First-principles data

F1 O4 P1 Sr2 [I$\bar{4}$2d, No. 122]
functional: HSE06
calculated E$_g$ (direct): 6.77 eV

Cr1 Fe1 H2 O4 [P2$_1$/c, No. 14]
functional: r²SCAN+rVV10
site magnetic moment (max.): 3.84 μB
magnetization: 0.00 T
FM stabilisation energy against the most favourable competing order: -146 meV per magnetic atom

Mn6Fe3Se10 [P2]
functional: r2SCAN
calculated E$_g$ (direct): 0.41 eV

Lu2TeO6 [P212121]
functional: DD-r²SCANH with spin-orbit coupling
difference between the lowest direct and fundamental band gaps (E$_{dir}$ − E$_g$) in DD-r2SCANH: 0.04 eV

Ca2Sn [P63/mmc]
functional: r2SCAN
magnetization M: 0.00 μB per atom

ordered W$_{0.5}$Mo$_{0.5}$Cl$_3$ [P$\bar{3}$1m, No. 162]
functional: r²SCAN+U+rVV10
V/N: 25.4 Å³/atom

rocksalt EuTe
functional: r²SCAN+D3
V/N: 34.5 Å³/atom
observed: volume = 35.68 Å³/atom (diffraction)

Cl14 Pd5 [C2, No. 5]
functional: r²SCAN+rVV10
V/N: 23.1 Å³/atom

double perovskite Cs$_2$NaInF$_6$
functional: PBEsol
magnetization M: 0.00 μB per atom

Gd1 Ni2 [Fd$\bar{3}$m, No. 227]
functional: r2SCAN
D$_{calc}$: 10.00 g/cm^3
ΔE vs. competing phases: -13 meV/atom
cohesive energy E$_c$: 4.78 eV per atom
DOS at the Fermi level: 0.38 per eV per atom

alpha-cristobalite-type BeF$_2$
functional: r2SCAN
D$_{calc}$: 2.23 g/cm^3
ΔE vs. competing phases: 5 meV/atom
cohesive energy E$_c$: 5.35 eV per atom
observed: BeF2 (amorphous): density = 1.986 g/cm³ (298 K); BeF2 (phase not stated): cohesive energy = 5.187 eV per atom

monoclinic HfO$_2$
functional: r2SCAN
D$_{calc}$: 10.10 g/cm^3
ΔE vs. competing phases: -389 meV/atom
cohesive energy E$_c$: 7.82 eV per atom
observed: density = 10050 kg/m³ (monoclinic), cohesive energy = 7.6959 eV per atom (monoclinic, 0 K)

Al2 Mg1 Se4 [P3m1, No. 156]
functional: r2SCAN
V/N: 23.5 Å³/atom

Bi1 O4 Os1 [C2/c, No. 15]
functional: r2SCAN
enthalpy of formation: -1.24 eV per atom

Na1 O6 Re2 [P4/mmm, No. 123]
functional: r2SCAN
calculated bandgap: 0.00 eV

Cr3 Rb1 Se6 Tl2 [C2/m, No. 12]
functional: r²SCAN fit to orders, mean field
Curie temperature T$_C$ in the mean-field approximation (energy-mapping method): 320 K